| Crystal | Symmetry | System | lab value | Functional | Remark | Result |
|---|---|---|---|---|---|---|
| LiCoF4 | P21/c | -3% uniaxial strain along [100] | - | MACE-MPA-0 (machine-learned potential) | not the ground state | E_strained − E_unstrained 1.864 meV atom⁻¹; uniaxial stress σ (positive in tension) -1.692 GPa |
| trigonal Si2GeSn | P3m1 | - | - | GFN1-xTB (tight binding) | - | lowest zone-center optical phonon frequency (negative if imaginary) 34.33 cm-1 |
| trigonal MgPbSb4O12 | P-31m | - | - | SevenNet-l3i5 (machine-learned potential) | - | C44 38.69 GPa |
| tetragonal HgLa4CaSe8 | I-4 | - | - | GGA-PBE | - | theoretical E_g (direct) 0.430 eV |
| Sr2ZrSnO6 | I4/m | -0.75% biaxial strain in the (001) plane | - | GGA-PBEsol | doubtful | directionally averaged hole effective mass (harmonic mean) 2.519 mₑ |
| monoclinic Sn2SH2 | C2/m | - | - | rev-vdW-DF2 | - | cell volume per atom 18.9 Å³ per atom |
| orthorhombic ZnNaF3 | Pnma | - | - | HSE06@PBE | - | theoretical band gap 6.38 eV |
| tetragonal InPO4 | I41/amd | - | - | GGA-PBEsol | - | static relative permittivity 9.7 |
| ZnCo2Ge | Fm-3m | - | - | LDA | - | cell volume per atom 11.0 Å³ per atom |
| tetragonal Al4AgNi2Rh | P4/mmm | - | - | LDA | - | cell volume per atom 12.8 Å³ per atom |
| rhombohedral In4PAs2Sb | R3m | - | - | GFN1-xTB (tight binding) | without LO-TO splitting | highest optical phonon frequency at Γ 327 cm-1 |
| InAsO4 | P3121 | - | - | MACE-MPA-0 (machine-learned potential) | - | K_0 19 GPa |
| tetragonal MoGeSi | I4mm | - | - | GGA-PBE | - | formation energy from the elements -0.22 eV atom⁻¹ |
| trigonal Mo2WNbS8 | P3m1 | - | - | LDA | doubtful: it includes the strain energy of another functional's geometry | formation energy from the elements -1.11 eV atom⁻¹ |
| orthorhombic FePt3 | Cmmm | +3% biaxial strain in the (001) plane | unstrained FePt3 (Pm-3m): volume 14.42 Å³/atom (diffraction) | MEAM (force field) | - | cell volume per atom 14.7 Å³ per atom |
| Pb2ZrRuO6 | P4mm | at 8 GPa | - | GGA-PBEsol | - | cell volume per atom 12.6 Å³ per atom |
| BaSiF6 | P2/m | - | BaSiF6 (R-3m): formation enthalpy -705.6 kcal/mol (298 K) | PET-MAD-S 1.6 (machine-learned potential) | - | formation energy from the elements -2.93 eV atom⁻¹ |
| orthorhombic SnCuPd2 | Pmm2 | - | - | r²SCAN+rVV10 | doubtful: it includes the strain energy of another functional's geometry | formation energy from the elements -0.35 eV atom⁻¹ |
| tetragonal ZnCd2MgTe4 | I-4 | +1% biaxial strain in the (001) plane, other dimensions held | - | GGA-PBE | - | avg. NN distance r_NN 2.766 Å; minimum first-shell distance around Mg 2.830 Å; longest Mg bond length in the first coordination shell 2.830 Å |
| orthorhombic In5GaN6 | Amm2 | - | - | PET-MAD-S 1.6 (machine-learned potential) | without LO-TO splitting | highest optical phonon frequency at Γ 651 cm-1 |
| trigonal Zn2HgCdS4 | P3m1 | +2.4% biaxial strain in the (0001) plane | - | Stillinger-Weber (force field) | - | lowest zone-center optical phonon frequency (negative if imaginary) 47.48 cm-1 |
| Mn2O3 | R-3c | spins ferromagnetic | Mn2O3 (ζ, perovskite, P-1): band gap 0.45 eV (direct) | HSE03 | doubtful: a missing or small moment may come from starting with too little spin, or none | theoretical band gap 0.00 eV |
| orthorhombic TiSiO4 | Cmmm | +2% uniaxial strain along [001] | - | GGA-PBEsol | - | cell volume per atom 9.2 Å³ per atom |
| hexagonal BiMn | P63/mmc | +2.4% biaxial strain in the (0001) plane, other dimensions held | unstrained BiMn (P63/mmc): ordered moment 4.18 μB (for Mn, 10 K, neutron powder diffraction) | LDA | - | DOS within ~0.2 eV of E_F 0.558 states/eV per atom; Fermi-surface average of v_F 4.969 10⁵ m/s; spin polarization near the Fermi level 1.11 %; maximum site-projected spin moment 3.362 Bohr magnetons |
| tetragonal Ni2BaAs2 | I4/mmm | - | - | GGA-PBE | - | formation energy from the elements -0.68 eV atom⁻¹ |
| tetragonal SnInAg2 | P4/mmm | - | - | GGA-PBEsol | - | cell parameter a 4.375 Å; length of lattice vector c 4.235 Å; theoretical density 9.202 g/cc; avg. NN distance r_NN 3.045 Å |
| tetragonal MgI2 | P42/nmc | - | - | r²SCAN+D4 | - | theoretical band gap 3.96 eV |
| tetragonal WAs | I41md | - | - | MACE-MPA-0 (machine-learned potential) | - | cell volume per atom 16.0 Å³ per atom |
| BiSbSeTe2 | - | 2D form | - | HSE06@PBE | - | theoretical E_g (direct) 1.425 eV |
| orthorhombic Al2In2PSb3 | Pmm2 | - | - | GGA-PBEsol | - | K_0 53 GPa |
| CsPbICl2 | P4/mmm | - | - | r²SCAN | - | cell parameter a 5.696 Å; length of lattice vector c 6.372 Å; theoretical density 4.320 g/cc; avg. NN distance r_NN 3.152 Å |
| MnBr2 | P-3m1 | - | - | rev-vdW-DF2 | not the ground state | cell volume per atom 26.4 Å³ per atom |